[DFT (PBEsol)] Ga2PAs (P3m1), -3% biaxial strain in the (10-10) plane: computed bandgap = 0.5 eV [lab value: unstrained GaP0.5As0.5 (alloy, F-43m): band gap = 2.05 eV]
[DFT (r2SCAN)] Cd5Se4Te (I-4m2): computed bandgap = 0.9 eV [lab value: CdSe0.8Te0.2 (alloy, P63mc): band gap = 1.56 eV (film, optical absorption)]